According to PBEsol, Mg15PdC8 in F-43m, No. 216 (remark: doubtful) has a maximum atom-resolved spin moment of 0.052 Bohr magnetons.
According to WC, WVO4(010) surface in Pbcn, No. 60 (thickness t = 5.5 Å) (remark: not the ground state) has a maximum atom-resolved spin moment of 2.454 Bohr magnetons.
At the HSE06 level, the (101) surface of ReCr2O6 in P42/mnm (8.0 Å film) shows a maximum atom-resolved spin moment of 2.570 Bohr magnetons.
According to r2SCAN, SmTaO4 in P2/c has a maximum atom-resolved spin moment of 4.921 Bohr magnetons.
According to MS1, a neutral interstitial H atom (H(i)) in Li2CaHfF8 in I-4, No. 82 (24-site supercell) (remark: doubtful: differences from other cells or methods may come from unequal k-meshes, smearings or other settings) has a maximum atom-resolved spin moment of 0.387 Bohr magnetons.
According to r²SCAN-L, a neutral Ir-site vacancy (VIr) in Ba2IrMnO6 in Fm-3m, No. 225 (40-site supercell) has a maximum atom-resolved spin moment of 3.319 Bohr magnetons.
According to r2SCAN, HgCoC4N4Se4 in P1, No. 1 has a maximum atom-resolved spin moment of 2.479 Bohr magnetons.
At the PBEsol level, Ag2MnSnS4 in I-4, No. 82 shows a maximum atom-resolved spin moment of 3.985 Bohr magnetons.
In the lab, YVO3 (Pnma) shows an ordered moment of 1.72 μB (low-temperature perovskite phase (below 75 K), single crystal, for V, neutron diffraction magnetic refinement). According to r²SCAN+D3(BJ), orthorhombic YVO3 has a maximum atom-resolved spin moment of 1.617 Bohr magnetons.
According to HSE06, a freestanding sheet of CdMn2Br6 in C2/m, No. 12 (layer count 2) has a maximum atom-resolved spin moment of 4.569 Bohr magnetons.
According to B1WC, La6Mn2InGaS14 in P3 (remark: not the ground state) has a maximum atom-resolved spin moment of 4.388 Bohr magnetons.
At the r²SCAN+rVV10 level, La replacing Ba (LaBa) (5-fold site) in Ba2OFAt in C2/m, No. 12 (1 in every 12 substituted) (remark: doubtful: the result may have an error that comes from the set-up or the analysis) shows a maximum atom-resolved spin moment of 0.057 Bohr magnetons.